rock-salt zinc oxide by AM05 -> theoretical smallest direct gap 2.347 eV [experimental value: ZnO (P63mc): band gap = 3.37 eV (powder, 10 K, photoluminescence)]
AgIn₃P₂Se₂ (space group P4̄m2, No. 115) by DFT-r2SCAN (remark: without LO-TO splitting) -> top zone-centre optical mode 325 cm⁻¹
Ag₃NO₃S (space group R3c, No. 161) by DFT-PBEsol -> mean clamped-ion dielectric constant 5.176, isotropically averaged refractive index n(λ → ∞) 2.275
Pt₂Au (space group I4/mmm, No. 139) by rSCAN (remark: doubtful: it includes the strain energy of another functional's geometry) -> enthalpy of formation 0.05 eV atom⁻¹
ScNiSn (space group F4̄3m, No. 216) by mBEEF -> cell volume per atom 19.1 Å^3/atom [experimental value: ScNiSn (Pnma): volume = 18.03 Å³/atom (diffraction)]
FePtCoNi₅ (space group P4/mmm, No. 123) by DFT (LDA) -> N(E) within ~0.2 eV of EF 1.254 states/eV per atom, spin polarisation near the Fermi level -61.09 %, largest atomic spin magnetic moment 2.738 μ_B
SrAg₂Sn₃ (space group P6/mmm, No. 191) by DFT-r2SCAN -> cell volume per atom 26.4 Å^3/atom
L10 CoPt, uniaxial strain ∥ [110]: +1.2% by MACE-MPA-0 (machine-learned potential) -> ΔE vs. the undeformed cell 1.275 meV per atom, applied uniaxial stress (σ > 0 for tension) 2.550 GPa
VTe₂ (vanadium ditelluride) (space group P3̄m1, No. 164) by DFT (LDA) -> N(E) within ~0.2 eV of EF 0.845 states/eV per atom, average band velocity magnitude at EF 3.035 10⁵ m/s, largest atomic spin magnetic moment 0.000 μ_B, spin polarisation near the Fermi level 34.51 %
AlGaN₂ (space group R3m, No. 160) by PET-OMAD-S+D3(BJ) (machine-learned potential) -> cell volume per atom 10.7 Å^3/atom
D022 TaNi₃, under biaxial strain of -3.6% in the (001) plane by HISS -> theoretical energy band gap 0.00 eV
MgZn₃S₃Te (space group P3m1, No. 156), fixed CdZn₃S₃Te cell by GW (G0W0 from HSE06) -> theoretical smallest direct gap 1.634 eV
Be₂Zn₃S₄Se (space group I4̄m2, No. 119), [100]–[001] shear strain: +1.2% by DFT-r2SCAN (remark: without LO-TO splitting) -> top zone-centre optical mode 594 cm⁻¹
ScGeSbTe₄ (space group R3m, No. 160), under biaxial strain of +3% in the (0001) plane by r2SCAN+rVV10 -> ΔE vs. the undeformed cell 12.31 meV per atom, average of the two in-plane principal stresses (tension taken as positive) 2.136 GPa
Pt₂CuAl₂ (space group P3m1, No. 156) by optB88-vdW -> N(E) within ~0.2 eV of EF 0.455 states/eV per atom
C11b Ti₂Pd by EAM (force field) -> cell volume per atom 17.2 Å^3/atom [experimental value: volume = 16.00 Å³/atom (diffraction)]
Ti2Mo2Cu (space group I4/mmm) by DFT-r2SCAN (remark: doubtful) -> unscreened plasma frequency along c 3.263 eV, out-of-plane (c-axis) ρλ product 16.36 10⁻¹⁶ Ω m²
Y₂LuAlO₆ (space group R3̄, No. 148), fixed La₂LuAlO₆ cell by DD-r2SCANH -> theoretical smallest direct gap 6.900 eV
NiCuIn (space group F4̄3m, No. 216) by DFT-r2SCAN -> intrinsic resistivity at 300 K 8.6 μΩ-cm
Sc3Se2Te2 (space group C2/m) by DFT-HSE06 -> cell volume per atom 25.7 Å^3/atom
Ni₃Pd (space group Fmmm, No. 69) by DFT-PBEsol -> N(E) within ~0.4 eV of EF 1.489 states/eV per atom, spin polarisation near the Fermi level -63.77 %, largest atomic spin magnetic moment 0.717 μ_B
SrMg₂Se₃ (space group Immm, No. 71), fixed CaMg₂Se₃ cell by DFT-HSE06 -> theoretical smallest direct gap 2.991 eV
NbTi₃C₄ (space group Cmmm, No. 65) by DFT-PBEsol -> N(E) within ~0.2 eV of EF 0.254 states/eV per atom
BaSrSn₂N₄ (space group I4̄, No. 82) by DFT-r2SCAN -> static dielectric constant κ 16.1
Ti2PtAgAl2 (space group P-6m2) by PET-OMAD-S (machine-learned potential) -> single-crystal elastic constant C44 32.50 GPa, ν_VRH 0.342, longitudinal wave velocity of the polycrystalline aggregate 5.021 km/s, polycrystalline shear wave velocity 2.459 km/s, Debye temperature from elastic constants 330.2 K
GaSbO4 (space group F-43m) by DFT-r2SCAN (remark: doubtful: two programs disagree under PBEsol) -> cell volume per atom 24.8 Å^3/atom
1T-hafnium disulfide, uniaxial strain ∥ [11̄00]: +2% by DFT (LDA) -> ΔE vs. the undeformed cell 3.452 meV per atom, applied uniaxial stress (σ > 0 for tension) 2.818 GPa
Pt₄Ni₃PdSi₄ (space group I4̄2m, No. 121) by PET-OMat-S (machine-learned potential) -> cell volume per atom 13.4 Å^3/atom
NiGe (nickel germanide) (space group P2₁3, No. 198) by DFT-HSE06 -> theoretical energy band gap 0.00 eV
Zr2FeGe (space group P21/m) by DFT-HSE06 (remark: doubtful: it relaxed to a cell whose proportions differ from the given one's by over 8%) -> enthalpy of formation -0.24 eV atom⁻¹
AgInTe₂ (silver indium telluride) (space group P4̄m2, No. 115) by DFT-HSE06 -> theoretical smallest direct gap 0.663 eV [experimental value: AgInTe2 (I-42d): smallest direct gap = 1.12 eV (300 K, absorption)]
BaCdF₄ (space group Cmc2₁, No. 36) by DFT-PBEsol -> static dielectric constant κ 11.0